| Compound | Space group | System | Method | Remark | Volume [Å³/atom] | experimental value |
|---|---|---|---|---|---|---|
| MgSe₂ | Pnnm, no. 58 | - | r2SCAN+D3(BJ)-ATM | - | 23 | - |
| MnGaGe | P4/nmm | - | BEEF-vdW | doubtful | 15 | - |
| AgCa | Cmcm, no. 63 | - | MACE-MPA-0 (machine-learned potential) | - | 27 | volume 27.05 Å³/atom (diffraction) |
| GeIn₄Sb₂Te | I4̄2m, no. 121 | - | CAM-B3LYP | - | 34 | - |
| CSi | P3m1, no. 156 | - | LDA | - | 10 | CSi (24-layer polytype, R3m): volume 10.37 Å³/atom (diffraction) |
| BFe₆GeSi | P6̄, no. 174 | - | HISS | - | 11 | - |
| ordered Ge₀.₅Si₀.₅O₂ | I4₁md, no. 109 | -2% uniaxial strain along [110] | r2SCAN | - | 8 | - |
| Pt₄SSe₃Te₄ | Cm, no. 8 | - | rVV10 | - | 24 | - |
| AsO₅Ta | P4/nmm, no. 129 | -1.2% uniaxial strain along [110] | r2SCAN | - | 13 | - |
| PbHg3ZnTe5 | R3m | - | LDA | - | 34 | - |
| Ba₂FN | R3̄m, no. 166 | at 8 GPa | LDA | - | 19 | - |
| Al₃AsInP₃ | P3m1, no. 156 | - | PBEsol | - | 22 | - |
| S₄SeSn | P2/m, no. 10 | - | r2SCAN+rVV10 | - | 22 | - |
| Ni2In | Fd-3m | - | r2SCAN | - | 14 | Ni2In (P63/mmc): volume 13.56 Å³/atom (diffraction) |
| ClGa | C2/m, no. 12 | - | rVV10 | - | 27 | - |
| CdSnN2 | I-42d | - | r2SCAN | - | 16 | - |
| CsZn4P3 | P4/mmm | - | MACE-MPA-0 (machine-learned potential) | - | 22 | volume 21.56 Å³/atom (200 K, diffraction) |
| Cd₃S₂Se₂Sn | Cmmm, no. 65 | - | rev-vdW-DF2 | - | 23 | - |
| TiSiO4 | Cmmm | - | PBEsol | - | 9 | - |
| AlB3Sb4 | R3m | - | SevenNet-0 (machine-learned potential) | - | 21 | - |
| RhIr2 | P-3m1 | - | PET-OMat-S (machine-learned potential) | - | 14 | - |
| AsCa₂O₇V | Cm, no. 8 | - | r2SCAN+D3(BJ) | - | 14 | - |
| MgTe₂ | Pnnm, no. 58 | - | HSE06 | - | 30 | MgTe2 (Pa-3): volume 28.89 Å³/atom (diffraction) |
| Al₃BiInP₃ | P3m1, no. 156 | - | r2SCAN | - | 24 | - |
| Pd₇Ti | I4/mmm, no. 139 | +1.2% biaxial strain in the (100) plane | PBEsol | - | 15 | - |
| ordered Ta₀.₅Nb₁.₅Ru₃ | Amm2, no. 38 | - | PBEsol | - | 15 | - |
| LiTiTe2 | P-3m1 | - | MACE-MPA-0 (machine-learned potential) | - | 24 | - |
| AuMgPtSc | F4̄3m, no. 216 | - | r2SCAN+rVV10 | - | 17 | - |
| Hg₄SSeTe₂ | Cm, no. 8 | - | Stillinger-Weber (force field) | - | 30 | - |
| Co₂Fe₆NiPd₃ | C2/m, no. 12 | - | r2SCAN | doubtful: it relaxed to a cell whose proportions differ from the given one's by over 8% | 13 | - |
| Na2LiTlI4 | Cmmm | +0.5% biaxial strain in the (010) plane | PBEsol | - | 33 | - |
| FrGaO₂ | I4̄2d, no. 122 | - | r2SCAN | - | 19 | - |